Simulation summary

Cr2MnSb3 [P-3m1], -0.5% biaxial strain in the (0001) plane
functional: GGA-PBEsol
magnetic moment: 1.3 Bohr magnetons per atom

Hf2S3Se [P3m1], -3% biaxial strain in the (0001) plane
functional: HSE
remark: doubtful: the step to a band edge, which was taken from another method's bands, may not hold here
theoretical electronic band gap: 0.6 eV

Cd2BiTaO6 [R-3]
functional: revPBE
remark: doubtful
harmonic average of the effective mass of holes over crystal directions: 0.713 m_e

HfZrSe4 [C2/m], +1% biaxial strain in the (100) plane
functional: PBE+D3(BJ)
lattice parameter a: 13.71 Å
unit cell dimension b: 3.769 Å
unit-cell parameter c: 6.516 Å
crystal density: 6.559 g/cm³
average distance from each atom to its closest neighbor: 2.679 Å
shortest Hf nearest-neighbour distance: 2.674 Å

Sc₂InAlO₆ [P6̄m2]
functional: MACE-MPA-0 (machine-learned potential)
atomic volume: 12 Å^3/atom

lead hafnate [P4mm]
functional: GGA-PBEsol
theoretical direct gap Eg,dir: 2.579 eV
measured: PbHfO3 (perovskite, Pbam): band gap 3.4 eV (optical measurement)

ZrSn₃S₈ [R3̄m], +3.6% axial strain in the [0001] direction
functional: PET-OMat-S (machine-learned potential)
atomic volume: 25 Å^3/atom

HgTe [F-43m], on the lattice of CdTe
functional: CHGNet 0.3.0 (machine-learned potential)
Hill shear modulus: 0.79 GPa
aggregate Young's modulus Y (VRH): 2.35 GPa
second-order elastic constant C11: 29.37 GPa
second-order elastic constant C12: 28.06 GPa
second-order elastic constant C44: 0.90 GPa
polycrystalline Poisson's ratio ν (Hill average): 0.486
measured: unstrained HgTe (F-43m): shear modulus 14.7 GPa, Young's modulus 39.4 GPa (290 K, Hill average from single-crystal stiffnesses), C11 59.7 GPa, C44 21.1 GPa (single crystal), Poisson's ratio 0.35 (290 K, Hill average from single-crystal stiffnesses); unstrained HgTe (zincblende, F-43m): C12 38.1 GPa (290 K)

NaLaZr2O6 [Pmm2], at 6 GPa
functional: HSE06@PBE
theoretical direct gap Eg,dir: 5.662 eV

Ni3Zn3GaSb [Amm2]
functional: LAK
remark: doubtful: it includes the strain energy of another functional's geometry
ΔHf: 0.0 eV atom⁻¹

Ga₃Al₃PAs₅ [P3m1], using the In₃Al₃PAs₅ cell parameters
functional: GGA-PBEsol
harmonic average of the effective mass of holes over crystal directions: 0.092 m_e

MgZnO2 [R-3m], +2.4% biaxial strain in the (0001) plane, other dimensions held
functional: GGA-PBEsol
average distance from each atom to its closest neighbor: 2.147 Å
shortest Zn nearest-neighbour distance: 2.172 Å
longest Zn bond length in the first coordination shell: 2.172 Å

Sr₂PdTeO₆ [I4/m]
functional: PET-OMat-S (machine-learned potential)
remark: without LO-TO splitting
highest Γ-point phonon frequency: 627 1/cm

CaCdZnSe₃ [P3m1]
functional: MACE-MPA-0 (machine-learned potential)
remark: doubtful: the cell is unstable against strain in DFT
second-order elastic constant C11: 51.57 GPa
second-order elastic constant C12: 33.71 GPa
second-order elastic constant C13: 28.86 GPa
second-order elastic constant C33: 70.05 GPa
second-order elastic constant C44: -5.56 GPa

Ga₅AlAs₆ [Cm], (001) in-plane biaxial strain of +0.5%
functional: r²SCAN
atomic volume: 23 Å^3/atom

ordered Hf₀.₅Ti₀.₅O₂ [I4₁/amd]
functional: WC
remark: doubtful: it includes the strain energy of another functional's geometry
ΔHf: -3.2 eV atom⁻¹
measured: HfTiO4 (orthorhombic alpha-PbO2 type, disordered, Pbcn): formation enthalpy -2034 kJ/mol (powder, 298 K, oxide-melt solution calorimetry with tabulated oxide enthalpies)

Mo₃ReS₅Se₃ [Pm], +1% axial strain in the [010] direction
functional: PBE+D3(BJ)
lattice parameter a: 5.510 Å
unit cell dimension b: 3.222 Å
unit-cell parameter c: 12.29 Å
crystal density: 6.630 g/cm³
average distance from each atom to its closest neighbor: 2.422 Å
shortest Re nearest-neighbour distance: 2.364 Å

mercurous iodide [Fm3̄m]
functional: rev-vdW-DF2
average DOS within approximately ±0.2 eV of the Fermi level: 0.626 states/eV per atom
average vF: 6.499 10⁵ m/s
energy relative to the I4/mmm phase: 140.4 meV atom⁻¹

NaLaSn₂O₆ [P4/mmm]
functional: r²SCAN0
theoretical direct gap Eg,dir: 5.053 eV

WReTe₄ [P6̄m2], at 0.5 GPa
functional: HSE
theoretical electronic band gap: 0.0 eV

Sn₂PtS₄Se₂ [P3m1], at 2 GPa
functional: PBE+D3(BJ)
theoretical electronic band gap: 0.0 eV

body-centered cubic palladium
functional: WC
average DOS within approximately ±0.2 eV of the Fermi level: 1.333 states/eV per atom
average vF: 4.622 10⁵ m/s

MgZn3S4 [R-3m]
functional: HSE
theoretical direct gap Eg,dir: 1.574 eV
measured: Zn0.75Mg0.25S (alloy, P63mc): band gap 3.95 eV (film, 300 K, optical transmission)

zinc-blende GaN [F-43m]
functional: GFN1-xTB (tight binding)
atomic volume: 13 Å^3/atom
measured: GaN (P63mc): volume 11.52 Å³/atom (diffraction)